Computed values

With TM, we obtain for mercury at the aluminum position (Hg_Al) (next to 2 Ni and 6 Ru) in rhombohedral Al₇NiRu₆ in R3̄, No. 148 (substitution level 1/14) a density of states within about 0.4 eV of the Fermi level of 0.677 states/eV per atom. With DFT-HSE06, we obtain for a neutral Pt vacancy (11-fold site) in Pt5AgSi in P4/mmm (28-atom cell, from the pure elements) (remark: doubtful: it includes the strain energy of another functional's geometry) a formation energy of 1.58 eV. With DFT-PBEsol, we obtain for tetragonal GaCoMn in I4mm, No. 107 a density of states within about 0.2 eV of the Fermi level of 0.990 states/eV per atom, a mean Fermi velocity of 2.296 10⁵ m/s, a spin polarisation near the Fermi level of -47.79 % and a largest spin moment on one atom of 2.927 μB. Calculations on trigonal Hf₂YBa₃O₉ in P3̄m1, No. 164 with DFT-r2SCAN yield a density of states within about 0.4 eV of the Fermi level of 0.689 states/eV per atom. With DFT-r2SCAN, we obtain for barium at the strontium position (Ba_Sr) in rhombohedral SnIn₂SrO₆ in R3, No. 146 (substitution level 1/4) a lattice constant a of 5.638 Å, a lattice constant c of 14.94 Å, a mean distance from the doped site to its 6 nearest neighbours of 2.671 Å and a change in volume per atom of 0.960 %. Calculations on cubic Cu₃ZnO₄ in Pm3̄m, No. 221 with LDA+U (remark: doubtful: it includes the strain energy of another functional's geometry) yield an energy of mixing from ZnO and CuO in the Fm-3m structure of -0.991 meV/atom. With DFT-HSE06, we obtain for tetragonal ZrMgSb(100) in P4/nmm, No. 129 (thickness t = 10.8 Å) (remark: doubtful: it includes the strain energy of another functional's geometry) a surface energy of 1.22 J/m2. Calculations on tetragonal TaYBa₂O₆(100) in I4/m, No. 87 (thickness t = 8.9 Å) with DFT-HSE06 yield a calculated smallest direct gap of 4.829 eV. Experimentally, bulk TaYBa2O6 (Fm-3m) has a band gap of 4.6 eV (powder, diffuse reflectance). Calculations on the (100) surface of Y2Ge3N4O3 in P-421m (7.8 Å film) with DFT-HSE06 yield an ionization energy of 5.21 eV. With BEEF-vdW, we obtain for a neutral palladium vacancy (V_Pd) in tetragonal PdRu₄Ti₅ in P4/mmm, No. 123 (40 atoms per supercell) a density of states within about 0.4 eV of the Fermi level of 0.601 states/eV per atom. Calculations on the (110) surface of Cs2WBr6 in Fm-3m (11.2 Å film) with HSE03 yield an ionization energy of 4.75 eV. Calculations on a neutral silicon vacancy (V_Si) (site 3 of 7) in monoclinic Sn₃Ge₂Si₇ in Cm, No. 8 (36 atoms per supercell) with AM05 yield a density of states within about 0.4 eV of the Fermi level of 0.125 states/eV per atom. Calculations on silicon at the selenium position (Si_Se) (site 3 of 4) in 6R-TaSe₂ (substitution level 1/16) with vdW-DF2 (remark: doubtful: it includes the strain energy of another functional's geometry) yield a substitution energy of 1.97 eV. With vdW-DF-cx, we obtain for a two-dimensional structure of monoclinic Sn₃Ti₂S₄Se₆ in Cm, No. 8 (thickness of 2 layers) an electron affinity of 5.64 eV. Calculations on AuCu3-type UPb3 in Pm-3m with DFT (LDA) (remark: not the ground state) yield a net magnetic moment of 0.56 μB/atom. With DFT (LDA), we obtain for monoclinic Sn₃TiSAsSe₆ in Cm, No. 8 (long dopant–dopant distance) a density of states within about 0.4 eV of the Fermi level of 0.363 states/eV per atom. With DFT-r2SCAN, we obtain for a neutral oxygen vacancy (V_O) (3-fold site) in beta-FeLiPO₄ (28 atoms per supercell) a net spin moment of the cell of 16 μB and a largest spin moment on one atom of 3.567 μB. Calculations on orthorhombic Al₆Ni₆Pt₂RuCo in Imm2, No. 44 with rSCAN yield a density of states within about 0.4 eV of the Fermi level of 0.595 states/eV per atom. With DFT-r2SCAN, we obtain for a neutral Pt vacancy (site 4 of 4) in NbPt9Zn2 in P4/mmm (24-atom cell) a density of states within about 0.4 eV of the Fermi level of 0.611 states/eV per atom. Calculations on a neutral barium vacancy (V_Ba) in cubic Y₂BaO₄ in Fd3̄m, No. 227 (28-atom host supercell, chemical potentials taken from the elemental phases) with DFT-HSE06 (remark: doubtful: it includes the strain energy of another functional's geometry) yield a formation energy of 9.03 eV. With BLYP, we obtain for the (11-20) surface of ZrCrAlC in P-6m2 (7.7 Å film) (remark: doubtful) a calculated band gap of 0.00 eV. Calculations on a neutral chromium-on-niobium antisite defect (Cr_Nb) (site 3 of 3) in orthorhombic CrNb₅ in Cmmm, No. 65 (24 atoms per supercell) with DFT-HSE06 yield a density of states within about 0.4 eV of the Fermi level of 0.994 states/eV per atom. With MACE-MPA-0 (machine-learned potential), we obtain for a neutral silicon vacancy (V_Si) in tetragonal Cu₂CaSiS₄ in I4̄2m, No. 121 (32-atom host supercell, chemical potentials taken from the elemental phases) a formation energy of 3.77 eV. Calculations on monoclinic Ti₃ZrO₈ in Pm, No. 6 with DFT-HSE06 yield a calculated band gap of 4.21 eV. With DFT-r2SCAN, we obtain for selenium at the phosphorus position (Se_P) (site 2 of 4) in monoclinic GaIn₄P₄Sb in Cm, No. 8 (substitution level 1/12) a lattice constant a of 7.364 Å, a lattice constant b of 4.226 Å, a lattice constant c of 17.44 Å, a mean distance from the doped site to its 4 nearest neighbours of 2.699 Å and a change in volume per atom of 1.867 %. Calculations on a neutral nitrogen-on-carbon antisite defect (N_C) (site 4 of 6) in triclinic Nb₂Ti₅C₆N in P1, No. 1 (28 atoms per supercell) with DFT-PBEsol yield a density of states within about 0.4 eV of the Fermi level of 0.302 states/eV per atom. With DFT-r2SCAN, we obtain for a neutral yttrium-on-barium antisite defect (Y_Ba) in cubic HfYBa₂O₆ in Fm3̄m, No. 225 (40-atom host supercell, chemical potentials taken from the elemental phases) a formation energy of -1.10 eV. With DFT-HSE06, we obtain for rhombohedral AgPt(101̄1) in R3̄m, No. 166 (thickness t = 7.2 Å) (remark: doubtful: it includes the strain energy of another functional's geometry) a surface energy of 1.33 J/m2. Calculations on arsenic at the nickel position (As_Ni) in tetragonal Ta₂NiO₆ in P4₂/mnm, No. 136 (substitution level 1/4) with DFT-r2SCAN yield a net spin moment of the cell of 5 μB and a largest spin moment on one atom of 1.558 μB. Calculations on monoclinic In₄NbHf₇ in Cm, No. 8 with DFT-r2SCAN yield a density of 11.68 g/cm³, a mean distance to the nearest neighbour of 3.011 Å, a lattice constant a of 8.152 Å, a lattice constant b of 8.921 Å, a lattice constant c of 7.335 Å and a β of the conventional cell of 106.1 °. With PBEsol+DMFT, we obtain for triclinic Mo₂VS₄ in P1̄, No. 2 a largest lasting moment of a d shell in the paramagnet of 2.065 μB and a largest instantaneous moment of a d shell of 2.527 μB. Calculations on gallium at the cadmium position (Ga_Cd) in rhombohedral CrCdF₆ in R3̄, No. 148 (substitution level 1/4) with DFT-r2SCAN yield a net spin moment of the cell of 9 μB and a largest spin moment on one atom of 2.005 μB.